Calculated properties

| Crystal | Symmetry | Theory | Average volume per atom [Å3/atom] | experimental value |
|---|---|---|---|---|
| LaGaO3 | Imma | r2SCAN+rVV10 | 11.7 | LaGaO3 (Pnma): volume 11.74 Å³/atom (diffraction) |
| CsCd2PBr2 | P-4m2 | r2SCAN | 32.8 | - |
| TaW2As | P4/nmm | r2SCAN+rVV10 | 16.4 | - |
| TiSiO4 | P3121 | r2SCAN | 15.4 | - |
| S5O4 | I-4 | rev-vdW-DF2 | 16.9 | - |
| Be2CrF6 | P-1 | r2SCAN+U | 13.3 | - |
| SiCH6Br2 | P-1 | r2SCAN+D4 | 15.2 | - |
| Nowotny–Juza lithium zinc phosphide | - | LAK | 16.0 | volume 16.08 Å³/atom (diffraction) |
| CoThF6 | R-3 | r2SCAN+U | 16.0 | - |
| TcNiSi | Pnma | r2SCAN | 12.1 | - |
| K2LaBiTe4 | P2/m | HSE06+D3 | 35.5 | - |
| fluorite-type AuGa2 | - | r2SCAN | 18.9 | volume 18.57 Å³/atom (diffraction) |
| KFe4S5 | C2/m | r2SCAN | 24.1 | - |
| gadolinium | P6/mmm | PBE | 33.0 | Gd (P63/mmc): volume 33.05 Å³/atom (106 K, diffraction) |
| LaRhBiSb | P4/nmm | r2SCAN | 26.4 | - |
| Li2EuSiS4 | I-42m | r2SCAN | 20.0 | - |
| Sc3AlO6 | Pna21 | HSE06 | 11.1 | - |
| Cr5SBr8 | C2/m | r2SCAN | 26.9 | - |
| LiYSe2 | P63mc | PBE | 23.4 | - |
| FeOs | Pm-3m | r2SCAN | 12.9 | - |
| Co6Fe3Si3O16 | C2 | r2SCAN | 9.8 | - |
| LiCrSe2 | P-3m1 | r2SCAN+rVV10 | 18.2 | - |
| LiCaC2N | R3m | r2SCAN+rVV10 | 12.6 | - |
| FeSeO4 | Cmcm | r2SCAN+U | 12.6 | - |